- Sc5Sb3S (P63/mcm): r²SCAN cell volume per atom 21.3 Å3/atom
- ScOsB<sub>2</sub> (Pnma, No. 62): r²SCAN+rVV10 cell volume per atom 11.2 Å3/atom
- MnIrO4 (Cmmm): r²SCAN+rVV10 cell volume per atom 10.0 Å3/atom
- Mn<sub>2</sub>RhSn<sub>3</sub> (Cmmm, No. 65): r²SCAN cell volume per atom 20.1 Å3/atom
- SrMgO2 (Pnma): r²SCAN cell volume per atom 13.8 Å3/atom
- SnO<sub>2</sub> (tin dioxide) (Pbcn, No. 60): r²SCAN cell volume per atom 12.0 Å3/atom [expt.: SnO2 (P42/mnm): volume = 11.91 Å³/atom (diffraction)]
- Ta<sub>2</sub>Ga<sub>3</sub>Al<sub>3</sub> (P-4m2, No. 115): r²SCAN cell volume per atom 15.6 Å3/atom
- YMoN<sub>3</sub> (Pna2<sub>1</sub>, No. 33): r²SCAN cell volume per atom 12.2 Å3/atom
- zincblende thallium antimonide: r²SCAN+rVV10 cell volume per atom 36.8 Å3/atom [expt.: TlSb (Pm-3m): volume = 28.76 Å³/atom (diffraction)]
- Ca<sub>3</sub>CoScO<sub>6</sub> (R-3c, No. 167): r²SCAN cell volume per atom 11.5 Å3/atom
- BiMg24Al15N32 (P1), no spin: r²SCANh cell volume per atom 11.1 Å3/atom
- Zr4PbC2 (Cmcm): r²SCAN+rVV10 cell volume per atom 17.5 Å3/atom
- Hf5Sn4 (P63/mcm): r²SCAN+rVV10 cell volume per atom 21.3 Å3/atom
- MgAs<sub>2</sub>O<sub>6</sub> (P-31m, No. 162): r²SCAN+rVV10 cell volume per atom 9.9 Å3/atom
- V<sub>7</sub>Al<sub>45</sub> (C2/m, No. 12): r²SCAN cell volume per atom 15.8 Å3/atom
- Cu<sub>2</sub>MgSiSe<sub>3</sub>S (Cm, No. 8): r²SCANh cell volume per atom 21.0 Å3/atom
- Nd5SnTe5 (C2/m): r²SCAN+rVV10 cell volume per atom 34.5 Å3/atom
- NiIr7 (Fm-3m): r²SCAN cell volume per atom 13.9 Å3/atom
- Na3ZrNbSi3O12 (Cc): r²SCAN+rVV10 cell volume per atom 12.9 Å3/atom
- SrGe<sub>7</sub>P<sub>10</sub> (P1, No. 1): r²SCAN cell volume per atom 21.9 Å3/atom
- spinel MgSc2Se4 (Fd-3m): r²SCAN cell volume per atom 24.9 Å3/atom
- ZrCuSiAs-type LaMnAsO (P4/nmm): r²SCAN cell volume per atom 19.2 Å3/atom
- Li<sub>3</sub>MgMnN<sub>3</sub> (R-3, No. 148): r²SCAN cell volume per atom 9.8 Å3/atom
- BiAsTeSe<sub>2</sub> (R3m, No. 160): r²SCAN+rVV10 cell volume per atom 27.8 Å3/atom
- WMoC2 (Pmm2): r²SCAN cell volume per atom 10.4 Å3/atom
- Hf<sub>3</sub>SnN (Cmcm, No. 63): LDA cell volume per atom 16.8 Å3/atom
- Sr<sub>3</sub>CaS<sub>4</sub> (Cmmm, No. 65): r²SCAN cell volume per atom 26.5 Å3/atom
- breithauptite (NiSb) (P63/mmc): r²SCAN cell volume per atom 17.1 Å3/atom [expt.: volume = 17.28 Å³/atom (diffraction)]
- L-antimony(III) oxyfluoride (Pnma, No. 62): r²SCAN cell volume per atom 16.9 Å3/atom [expt.: volume = 16.62 Å³/atom (diffraction)]
- Hg<sub>8</sub>Cd<sub>15</sub>MoSe<sub>16</sub>S<sub>8</sub> (P1, No. 1): r²SCAN+rVV10 cell volume per atom 27.4 Å3/atom
- Y<sub>3</sub>HgSe<sub>2</sub> (P-3m1, No. 164): r²SCAN+rVV10 cell volume per atom 25.0 Å3/atom
- Mn<sub>5</sub>Al<sub>6</sub> (Immm, No. 71): r²SCAN cell volume per atom 14.2 Å3/atom